When La2CI2 in R-3m is calculated with rev-vdW-DF2, the volume is 31.1 Å³/atom.
When Rb3NaO in P63/mmc is calculated with r2SCAN, the volume is 50.3 Å³/atom.
When rock-salt NaF in Fm-3m is calculated with PBE, the volume is 13.0 Å³/atom. As measured, it has a volume of 12.49 Å³/atom (341 K, diffraction).
We ran HSE06 on Na2HfO3 in Immm and found that its volume is 11.9 Å³/atom.
When NaMoF4 in P21/c is calculated with r2SCAN, the volume is 14.0 Å³/atom.
When Co2NiGe2 in P-6m2 is calculated with r2SCAN, the volume is 12.9 Å³/atom.
When Na2MnF5 in P4/mmm is calculated with r2SCAN+U, the volume is 14.8 Å³/atom.
We ran r2SCAN+U on Cs2KNiF6 in I4/mmm and found that its volume is 17.8 Å³/atom.